First-principles data

Calculations on Au1 Cl2 Na1 [P3m1] with DFT-r2SCAN yield a theoretical electronic band gap of 0.60 eV.
Calculations on 2H-GaP with DFT-PBE (remark: without LO-TO splitting) yield a maximum zone-center phonon frequency (no LO-TO splitting) of 354 cm⁻¹. In experiments on GaP (F-43m), the highest zone-centre phonon is 366 cm⁻¹ (300 K, infrared reflectivity).
Calculations on Bi2 Hf1 Sb4 Sr1 [P4/mmm] with DFT-PBEsol yield a unit-cell edge length a of 5.176 Å, a c of 8.111 Å, a volumetric mass density of 8.948 g/cm³, an average nearest-neighbour interatomic distance of 3.226 Å, a shortest Bi nearest-neighbour distance of 3.159 Å and a longest center-to-vertex distance in the Bi coordination polyhedron of 4.056 Å.
Calculations on Sc2V2PtCu [P4/mmm] with PET-OMAD-S (machine-learned potential) yield a mean atomic volume of 15.9 Å3/atom.
Calculations on Cd2 Mg1 [C2/m] ((001) biaxial strain, ε = +1%) with MACE-MPA-0 (machine-learned potential) yield a mean atomic volume of 22.1 Å3/atom.
Calculations on K5 Na1 Se3 [P-62m] (under 1.5 GPa pressure) with WC yield a mean atomic volume of 32.1 Å3/atom.
Calculations on O6 Pb2 Ti1 Zr1 [R3m] ((0001) biaxial strain, ε = +0.5%) with DFT-r2SCAN yield an ε⊥ (normal to the (0001) plane) of -0.342 %.
With DFT-PBEsol, we obtain for CdHgZn3Te5 [Cm] (Cm order with 67% unlike pairs) a formation energy from the elements of -0.34 eV/atom.
Calculations on O8 V3 W1 [Pmmm] ([010], [001] shear strain component = +6.75%) with rSCAN yield a density of electronic states g(E) within roughly 0.4 eV on either side of the Fermi level of 0.402 states/eV per atom, a spin polarization near the Fermi level of 86.26 % and a largest local magnetic moment (spin contribution) of 1.638 μ_B.
With DFT-PBEsol, we obtain for ordered Na0.6Li0.4F [R-3m] (+3% uniaxial deformation along [0001]) an electron effective mass m* of 0.67 m_e.
With r2SCAN+D3(BJ)-ATM, we obtain for Si4 Ti2 V1 Zr1 [Pmmm] (under 3 GPa pressure) a mean atomic volume of 14.4 Å3/atom.
With CHGNet 0.3.0 (machine-learned potential), we obtain for Ge1 O5 W1 [Pmma] a lowest optical phonon frequency at Γ (imaginary shown as negative) of -182.8 cm⁻¹.
Calculations on ordered Zr0.75Ti0.25O2 [C222] ((100) biaxial strain, ε = -0.75%) with DFT-PBEsol yield a longest center-to-vertex distance in the Ti coordination polyhedron of 2.017 Å and an ε⊥ (normal to the (100) plane) of 0.935 %.
Calculations on Cu [Fm-3m] with DFT-PBE yield a density of electronic states g(E) within roughly 0.2 eV on either side of the Fermi level of 0.305 states/eV per atom, a ⟨vF⟩ of 10.87 10⁵ m/s, an isotropic shear modulus μ (Hill approximation) of 50.34 GPa, an E_VRH of 134.9 GPa, a stiffness matrix element C11 of 175.4 GPa and a stiffness matrix element C12 of 123.5 GPa. Experiment gives it a shear modulus of 48.3 GPa (293 K, 99.9% purity), a Young's modulus of 117 GPa (fcc), a C11 of 168.4 GPa (single crystal, 300 K, adiabatic) and a C12 of 121.4 GPa (cubic, single crystal, 298 K).
Calculations on a sheet of Bi2 Ge1 Te4 (uniaxial strain εxx = +1%, x ∥ shortest lattice vector) with PW91 yield an electron affinity of 4.25 eV.
Calculations on ordered Ge0.5Si0.5O2 [Cc] ((001) biaxial strain, ε = +1.6%) with revPBE yield a theoretical Eg (direct) of 4.030 eV.
With rVV10, we obtain for SbBN2 [C2/m] (+1.2% biaxial strain in the (100) plane) a strain-induced change in total energy of 4.564 meV per atom and a direction-averaged in-plane stress σip (positive for tension) of 4.259 GPa.
Calculations on Co3 Ir1 Si4 [R3] (-1% uniaxial deformation along [0001]) with SevenNet-0 (machine-learned potential) yield a lowest optical phonon frequency at Γ (imaginary shown as negative) of 123.6 cm⁻¹.
Calculations on Ga2 N1 P1 [P3m1] with DFT-r2SCAN yield a formation energy from the elements of -0.29 eV/atom.
Calculations on LiNbO3-type ZnSnO3 [R3c] with PET-OMat-S (machine-learned potential) yield a mean atomic volume of 11.8 Å3/atom.
With DFT (LDA), we obtain for Co1 Ni1 Si1 [F-43m] (remark: doubtful) a mean atomic volume of 12.0 Å3/atom.
With DFT-PBE, we obtain for Ca1 Si2 Tl2 [P4mm] ((110) biaxial strain, ε = +1%) a theoretical electronic band gap of 0.00 eV.
Calculations on ordered Hf0.5Zr0.5O2 [P21/m] ((001) biaxial strain, ε = +1%) with DFT-PBEsol yield a unit-cell edge length a of 5.205 Å, a lattice parameter b of 3.606 Å, a c of 7.082 Å, a volumetric mass density of 8.338 g/cm³, an average nearest-neighbour interatomic distance of 2.059 Å and a shortest Hf nearest-neighbour distance of 2.047 Å.
Calculations on Au1 Bi1 K5 P1 [P63mc] with DFT-PBE (remark: doubtful) yield a hole effective mass mh* harmonically averaged over directions of 1.848 m_e.